* 3R-TaS$_2$, (0001)-plane biaxial strain: +1%: rev-vdW-DF2 mean atomic volume 20 A^3/atom; vs measured: unstrained TaS2 (Fmm2): volume = 35.06 Å³/atom (diffraction)
* Hg$_3$MgS$_2$Se$_2$ in Cmm2: DFT-PBEsol mean atomic volume 26 A^3/atom
* La$_4$SbAs$_2$Te in P2/m: DFT-PBEsol mean atomic volume 31 A^3/atom
* ZrPt6Ag in P4/mmm, +2.4% biaxial strain in the (001) plane: DFT-PBEsol mean atomic volume 16 A^3/atom
* La$_2$CuAu$_3$Sn$_4$ in P$\bar{4}$m2: DFT-r2SCAN mean atomic volume 24 A^3/atom
* Eu$_2$Rh$_2$Al$_8$SiGe$_3$ in I4mm: MACE-MPA-0 (machine-learned potential) mean atomic volume 19 A^3/atom
* CsMg$_2$I$_5$ in C2: DFT-HSE06 mean atomic volume 49 A^3/atom
* NbMo$_3$SSe$_7$ in Pm: vdW-DF2 mean atomic volume 23 A^3/atom
* PbSnSeTe in P4mm, +3% uniaxial deformation along [001]: DFT-PBEsol mean atomic volume 31 A^3/atom
* Ag$_3$BiSe$_4$ in P$\bar{4}$3m: DFT (LDA) mean atomic volume 26 A^3/atom
* 87R-SiC, (11$\bar{2}$0)-plane biaxial strain: -1.2%: DFT-HSE06 mean atomic volume 10 A^3/atom; vs measured: unstrained SiC (R3m): volume = 10.36 Å³/atom (diffraction)
* Ir$_2$Ni$_2$Ge$_3$Si in Pm, (010)-plane biaxial strain: -1.5%: DFT-r2SCAN mean atomic volume 14 A^3/atom
* Co$_6$NiTa$_2$V$_2$ in P3m1, (0001)-plane biaxial strain: -1.5%: r2SCAN+rVV10 mean atomic volume 12 A^3/atom
* MgMn$_4$Ga$_3$ in R$\bar{3}$m: DFT-r2SCAN mean atomic volume 15 A^3/atom
* Sn$_2$As$_2$Te$_5$ in P$\bar{3}$m1, (0001)-plane biaxial strain: -1.5%: rev-vdW-DF2 mean atomic volume 29 A^3/atom
* Ba$_2$Zn$_2$Sn in C2/c: PET-OMAD-S (machine-learned potential) mean atomic volume 29 A^3/atom